Computed values

With DFT (PBEsol), we obtain for FrCs2Ag3Sb2 (R-3m) a hole mass (harmonic mean over directions) of 0.636 m_e, a shear modulus (Hill average) of 7.45 GPa, a Young's modulus (Hill average) of 19.67 GPa, an elastic constant C11 of 27.91 GPa and an elastic constant C12 of 11.38 GPa.
With DFT (PBEsol), we obtain for Hf2 Mn3 Re1 (R-3m) an energy of formation of -0.33 eV per atom.
With PBEsol+D3, we obtain for Br3 K1 Yb1 (Pm-3m) ((111) biaxial strain, ε = +1.5%) a theoretical band gap of 0.00 eV.
Calculations on Al1 Ta5 W4 (P4/mmm) with r2SCAN meta-GGA yield an energy of formation of -0.13 eV per atom.
With r2SCAN0, we obtain for K2BrI (P4/mmm) a theoretical smallest direct gap of 6.170 eV.
With r2SCAN meta-GGA, we obtain for Ti3PdPt2Si3 (P3m1) an energy of formation of -0.45 eV per atom.
With r2SCAN meta-GGA, we obtain for Mg2 Pb2 S3 Se1 (R3m) (remark: doubtful: it includes the strain energy of another functional's geometry) an energy of formation of -1.08 eV per atom.
With r2SCAN meta-GGA, we obtain for Ga1 N6 Sc3 Y2 (Pm) a hole mass (harmonic mean over directions) of 0.440 m_e.
Calculations on arsenic monoselenide (AsSe) (P21/c) (+2% strain applied along the [010] axis) with r2SCAN+D3(BJ) yield a longest distance from As to its first shell of neighbours of 2.589 Å.
With r2SCAN meta-GGA, we obtain for Ti2Ag5 (R-3m) (at 3 GPa) a volume of 16.9 Å³ per atom.
Calculations on Nb3NiO8 (Cm) with DFT-LDA (remark: doubtful: it includes the strain energy of another functional's geometry) yield an energy of formation of -2.63 eV per atom.
Calculations on Pt5Mn (P4/mmm) with OFR2 (remark: not the ground state) yield a net moment of 0.62 μB per atom.
With HSE06+D3, we obtain for ordered GaTe0.5S0.5 (R3m) (-3% strain applied along the [1-100] axis) a mean transverse strain of 0.681 %.
In the lab, ZrTe5 (Cmcm) shows a = 3.987, b = 14.53, c = 13.724 Å (on the paper's own axes). In the lab, unstrained ZrTe5 (Cmcm) shows a density of 6.079 g/cm³ (298 K, pycnometry). Calculations on zirconium pentatelluride (ZrTe5) (Cmcm) (+0.75% strain applied along the [001] axis) with r2SCAN+D3(BJ) yield a lattice constant a of 4.009 Å, a lattice constant b of 14.73 Å, a lattice constant c of 13.78 Å, a density of 5.952 g/cm³, a mean distance to the nearest neighbour of 2.884 Å and a shortest distance from Zr to its first shell of neighbours of 2.962 Å.
Calculations on Ag3 Br1 Se3 Te1 (R3m) with HSE06 hybrid DFT yield a theoretical band gap of 1.65 eV.
With vdW-DF, we obtain for Cd2 La3 Sn2 (Immm) a density of states within about 0.2 eV of the Fermi level of 0.966 states/eV per atom.